Simulation summary

rutile-type ZrO2(001) surface, 8.1 Å thick film | PBEsol | calculated band gap 3.01 eV; vs measured: bulk ZrO2 (P21/c): band gap 5.5 eV
S3 Si1 Zn1 (space group R3m), atomically thin sheet, 1-layer | optB88-vdW | calculated band gap 0.00 eV
indium aluminum arsenide (InAl3As4) (space group P-43m) | HSE06 | calculated band gap 1.99 eV
aluminum copper indium oxide (AlCu2InO4) (space group P-3m1), (11-20) facet, 4.7 Å thick film | r²SCAN | calculated band gap 0.55 eV
Ge1 N8 Si3 Sn2 (space group Pm) | PBEsol | calculated band gap 1.80 eV
tantalum arsenide (TaAs) (space group I41md), (110) facet, 3.6 Å thick film | HSE06 | calculated band gap 0.00 eV
intermetallic Ru2Ir(0001) surface (space group P-3m1), 13.2 Å thick film | optB88-vdW | calculated band gap 0.00 eV
C1 N4 Zr5 (space group I4/mmm) | PBE | calculated band gap 0.00 eV
rocksalt ScC(001) surface (space group Fm-3m), 13.9 Å thick film | BLYP | calculated band gap 0.00 eV; vs measured: bulk ScC (Fm-3m): band gap 0 eV (a metal, no gap)
B1 BaSe(110) surface, 4.7 Å thick film | HSE06@PBE | calculated band gap 3.24 eV; vs measured: bulk BaSe (NaCl type, Fm-3m): band gap 3.42 eV (single crystal, 2 K, indirect, X conduction band to Gamma valence band)
Cd1 Ge1 Li2 S4 (space group Pmn21) | PBE | calculated band gap 2.42 eV; vs measured: band gap 3.15 eV
Fe1 H4 Mn1 O4 (space group P2/m) | HSE06 (remark: not the ground state) | calculated band gap 2.48 eV
zinc oxide (ZnO), (110) surface slab, thickness ≈ 10 Å, Cd substituted for the outermost Zn | HSE06@PBE | calculated band gap 1.79 eV
CdSnP2 (space group R3m), (11-20) surface, 4.2 Å film | PBE | calculated band gap 1.35 eV; vs measured: bulk CdSnP2 (chalcopyrite, I-42d): band gap 1.17 eV (298 K, direct)
Ba2 Cl1 P1(11-20) surface (space group R-3m), 11.4 Å thick film | PBE | calculated band gap 0.80 eV
As1 Br3 Ca2 Sr1 (space group P4/mmm) | GW (G₀W₀@PBE) | calculated band gap 2.73 eV
As1 O8 P1 Sc2 (space group I-4m2) | HSEsol | calculated band gap 6.00 eV
S2 Se1 (space group C2) | HSE06 | calculated band gap 2.23 eV
wurtzite CdTe(10-10) surface (space group P63mc), 12.1 Å thick film | LDA | calculated band gap 1.14 eV; vs measured: CdTe (P63mc): band gap 1.47 eV (film, UV-Vis absorption)
beta-Ga2O3 (space group C2/m) | PBE0@PBE | calculated band gap 4.40 eV; vs measured: band gap 4.8 eV
indium aluminum gallium oxide (In2AlGaO6) (space group Cm) | PBE0@PBE | calculated band gap 4.03 eV
Ge1 O4 Sn1(001) surface (space group P21/c), 5.0 Å thick film | HSE06@PBE | calculated band gap 2.33 eV
Li3 P1 S4(100) surface (space group I-42m), 8.3 Å thick film | PBE0@PBE | calculated band gap 3.96 eV
zincblende GaN(110) surface (space group F-43m), 8.0 Å thick film | HSE06@PBE | calculated band gap 2.55 eV; vs measured: bulk GaN (cubic, F-43m): band gap 3.3 eV
ilmenite TiFeO3 | HSEsol | calculated band gap 1.74 eV
Janus SnSSe, atomically thin sheet, 1-layer | HSE06@PBE | calculated band gap 1.70 eV; vs measured: SnSSe (alloy, P-3m1): band gap 1.59 eV (nanostructure, diffuse reflectance)
Br2 Cs2 I4 Li1 Sb1 (space group Pm) | PBEsol | calculated band gap 0.46 eV
magnesium zinc oxide (MgZn3O4) (space group Amm2) | TPSS | calculated band gap 1.33 eV; vs measured: Mg0.25Zn0.75O (alloy, wurtzite, P63mc): band gap 3.8 eV (film, 300 K, optical absorption)
Co3 Fe3 Ge3 Li1 Si1 (space group R3m) | PBE | calculated band gap 0.00 eV
niobium tungsten telluride (NbWTe4) (space group Cm), atomically thin sheet, N = 3 layers | r²SCAN | calculated band gap 0.00 eV
hcp Pt(10-10) surface, 12.0 Å thick film | PBEsol | calculated band gap 0.00 eV; vs measured: bulk Pt (Fm-3m): band gap 0 eV (a metal, no gap)
delafossite CuInO2(11-20) surface (space group R-3m), 5.0 Å thick film | PBE | calculated band gap 0.33 eV